DFT results

CsRbAuI (F-43m) by PBEsol -> formation enthalpy -0.88 eV/atom
trigonal K<sub>3</sub>LuV<sub>2</sub>O<sub>8</sub> (P-3m1) by SevenNet-0 (machine-learned potential) -> volume 16.7 A^3/atom [measured: volume = 16.07 Å³/atom (293 K, diffraction)]
SiO2 (Ama2) by PBEsol -> θ<sub>D</sub> from the mean sound velocity 492.9 K [measured: SiO2 (quartz): Debye temperature = 567 K (298 K, from elastic constants, from room-temperature elastic data)]
orthorhombic Pb<sub>3</sub>CdS<sub>4</sub> (Pmmm) by GAM -> bulk modulus 48 GPa
Cr3Si-type Ta<sub>3</sub>Pt by MS2 -> average DOS within approximately ±0.2 eV of the Fermi level 1.165 states/eV per atom
tetragonal Ag<sub>2</sub>HgSnS<sub>4</sub> (I-42m), -0.5% uniaxial strain along [001] by LDA -> calculated band gap 0.00 eV [measured: unstrained Ag2HgSnS4 (orthorhombic): band gap = 1.38 eV (298 K)]
SrLi2Al3 (P6/mmm) by PBEsol -> average DOS within approximately ±0.2 eV of the Fermi level 0.410 states/eV per atom
rhombohedral Ba<sub>2</sub>AuO<sub>2</sub>F (R-3m) by r²SCAN -> volume 22.2 A^3/atom
trigonal Na<sub>3</sub>H<sub>2</sub>F (P-3m1) by TASK -> calculated band gap 6.81 eV
rhombohedral Mg<sub>2</sub>HgZnS<sub>4</sub> (R3m) by r²SCAN (remark: doubtful: two programs disagree under PBEsol) -> lattice thermal conductivity parallel to c (300 K) 1.005 W/m·K
orthorhombic Na<sub>2</sub>AgBi (Cmcm) by LDA -> average electron effective mass 0.13 mₑ
Hf2SnS4Se2 (Cm) by HSE06+D3(BJ) -> hole effective mass (harmonic mean over directions) 0.559 mₑ, energy of mixing ΔE<sub>mix</sub> (reference states: Sn<sub>3</sub>S<sub>4</sub>Se<sub>2</sub> and Hf<sub>3</sub>S<sub>4</sub>Se<sub>2</sub>, both in space group Cm) 44.87 meV atom⁻¹
hexagonal NaGeSb (P6<sub>3</sub>mc) by PET-OMat-S (machine-learned potential) -> bulk modulus 28 GPa
rhombohedral In<sub>4</sub>GaPSb<sub>4</sub> (R3m) by SevenNet-l3i5 (machine-learned potential) -> modulus of rigidity (Hill average) 14.05 GPa, Hill Young's modulus E<sub>H</sub> 37.58 GPa, stiffness matrix element C11 56.39 GPa, stiffness matrix element C12 30.21 GPa, stiffness matrix element C13 26.20 GPa, stiffness matrix element C33 69.53 GPa
HgN2 (C2/m) by PBEsol (remark: doubtful) -> c 7.491 Å
tetragonal Ti<sub>3</sub>MoRu<sub>2</sub> (P4/mmm) by PBEsol -> bulk modulus 217 GPa